Q: What does PW91 give for Hg₃CdSeTe₃ in P4/mmm?
A: The theoretical band gap is 0.0 eV.

Q: What does HSEsol give for HfZrPb₂O₆ in P4/mmm?
A: The theoretical smallest direct gap is 3.391 eV.

Q: What does DFT-PBEsol give for MgGeN2 in R-3m?
A: The lowest optical phonon at the zone centre (negative if imaginary) is 213.1 cm⁻¹, the mean electronic relative permittivity is 6.226, the long-wavelength refractive index (mean over directions) is 2.495 and the birefringence (extraordinary less ordinary index) is -0.205.

Task: estimate the PBE+D3(BJ) result for MoSeTe in R3m ((0001) plane strained biaxially by +2.4%).
Answer: lowest optical phonon at the zone centre (negative if imaginary) 137.4 cm⁻¹

Q: What does DFT-r2SCAN give for beta-tin-type InSb in I-4m2 (+0.5% biaxial strain in the (001) plane)?
A: The density of states within about 0.2 eV of the Fermi level is 0.389 states/eV per atom, the mean Fermi velocity is 12.56 10⁵ m/s, the energy relative to the unstrained cell is 0.473 meV/atom and the mean in-plane stress, positive in tension is 0.489 GPa.

Q: What does PET-OMat-S (machine-learned potential) give for Ni₃CoB₂ in Fmm2 (-3% [001] uniaxial strain)?
A: The energy relative to the unstrained cell is 9.009 meV/atom and the uniaxial stress, positive in tension is -11.25 GPa.

Task: estimate the PET-OMat-S (machine-learned potential) result for CrNaSe₂ in R3̄m (+3% [0001]/[11̄00] shear strain).
Answer: energy relative to the unstrained cell 1.457 meV/atom and shear stress 0.745 GPa

Q: What does DFT-PBE give for CuNiCo in P3m1 (-1.6% [112̄0] uniaxial strain)?
A: The net moment is 0.7 μB/atom.

Q: What does DFT (LDA) give for Al₂Cd₄AgIr in R3m?
A: The density of states within about 0.2 eV of the Fermi level is 0.370 states/eV per atom.

Experiment gives unstrained Pd (Fm-3m) a volume of 14.71 Å³/atom (diffraction).
Task: estimate the DFT-PBEsol result for Pd in Fm3̄m ((001) plane strained biaxially by -2%).
Answer: volume 14 Å³/atom

Q: What does DFT-PBE give for BiRuSc₂O₆ in R3 (+1.5% biaxial (0001) strain at constant perpendicular cell length)?
A: The net moment is 0.1 μB/atom.

Task: estimate the DFT (LDA) result for VS₂ in P3̄m1 (using the HfS₂ cell parameters).
Answer: density of states at the Fermi level 0.643 states/eV per atom, mean Fermi velocity 1.410 10⁵ m/s, spin polarisation near the Fermi level 84.96 % and largest spin moment on one atom 1.134 μB

Q: What does DFT-PBEsol give for Mg₂GeSiN₄ in I4̄ (P = 10 GPa)?
A: The volume is 11 Å³/atom.

Task: estimate the DFT-PBE result for AlGaSe₃ in C2/m (P = 0.5 GPa).
Answer: lattice constant a 16.39 Å, lattice constant b 3.844 Å, lattice constant c 7.440 Å, density 4.848 g/cm³, mean distance to the nearest neighbour 2.462 Å and shortest distance from Se to its first shell of neighbours 2.400 Å

Q: What does r²SCAN+D3(BJ)-ATM give for HgSrPI in Pmm2 (remark: without LO-TO splitting)?
A: The top optical phonon is 336 cm-1.

Q: What does DFT-PBEsol give for Hf₂Ge₃O₁₀ in C2/m (remark: doubtful)?
A: The hole mass (harmonic mean over directions) is 1.115 m_e.

When TiC (P63/mmc) is measured, a = 3.06 Å (hexagonal martensite, deformation-induced martensite). When TiC (face-centred cubic, Fm-3m) is measured, the density is 4.93 g/cm³ (298 K).
Q: What does DFT-PBEsol give for TiC in P6₃/mmc?
A: The density is 4.207 g/cm³, the mean distance to the nearest neighbour is 2.069 Å, the lattice constant a is 3.583 Å, the lattice constant c is 4.252 Å and the mean distance from the Ti site to its 4 nearest neighbours is 2.083 Å.

Task: estimate the DFT-PBE result for Ti₂LaKO₆ in Amm2.
Answer: longest distance from La to its first shell of neighbours 3.005 Å

Q: What does DFT-PBEsol give for Ge₃Si₃N₈ in Pm?
A: The hole mass (harmonic mean over directions) is 1.215 m_e.

Task: estimate the DFT-PBEsol result for Hf3Zr3O2 in C2 (+2% biaxial strain in the (001) plane).
Answer: strain normal to the (001) plane -1.417 %

Q: What does DFT-PBEsol give for InAgRb₂Cl₆ double perovskite?
A: The density is 3.689 g/cm³, the mean distance to the nearest neighbour is 2.754 Å, the lattice constant a is 10.30 Å and the mean distance from the Rb site to its 12 nearest neighbours is 3.641 Å.

Task: estimate the DFT-r2SCAN result for MoWO₆ in Amm2.
Answer: volume 14 Å³/atom

Task: estimate the MACE-MPA-0+D3(BJ) (machine-learned potential) result for NbAsO₅ in P4/nmm (-1% [110] uniaxial strain).
Answer: volume 13 Å³/atom

Q: What does MACE-MPA-0 (machine-learned potential) give for ScLaO₃ in P3̄m1 (remark: without LO-TO splitting)?
A: The top optical phonon is 608 cm-1.

Q: What does DFT-PBE give for NbW3C4 in Imm2 (-1.5% biaxial strain in the (100) plane)?
A: The lattice constant a is 2.979 Å, the lattice constant b is 11.26 Å, the lattice constant c is 5.045 Å, the density is 13.59 g/cm³, the mean distance to the nearest neighbour is 2.184 Å and the shortest distance from C to its first shell of neighbours is 2.162 Å.

Q: What does PET-OMAD-S+D3(BJ) (machine-learned potential) give for ZnSr₂N₂ in I4/mmm ((100) plane strained biaxially by -2%)?
A: The energy relative to the unstrained cell is 6.822 meV/atom and the mean in-plane stress, positive in tension is -3.172 GPa.

Experiment gives (In0.25Ga0.75)2O3 (alloy) a band gap of 4.55 eV (film).
Q: What does GW (G0W0@PBE) give for InGa3O6 in R3 (+2% biaxial strain in the (0001) plane)?
A: The theoretical band gap is 3.3 eV.

Q: What does MACE-MPA-0 (machine-learned potential) give for MgGeO₃ in R32?
A: The shear modulus (Hill average) is 92.53 GPa, the Young's modulus (Hill average) is 233.9 GPa, the elastic constant C11 is 291.7 GPa, the elastic constant C12 is 117.5 GPa, the elastic constant C13 is 87.18 GPa and the elastic constant C33 is 317.2 GPa.

Q: What does GFN1-xTB (tight binding) give for GeSi₅ in P2/m?
A: The lowest optical phonon at the zone centre (negative if imaginary) is 67.40 cm⁻¹.

Task: estimate the DFT-PBEsol result for Nb₅TaAs₃P₃ in Cm.
Answer: energy of formation -0.9 eV/atom

Task: estimate the GFN1-xTB (tight binding) result for SnSi₇C₈ in Cm.
Answer: mean electron mass 0.60 m_e

Task: estimate the DFT-PBEsol result for B8 FeO.
Answer: net moment 0.0 μB/atom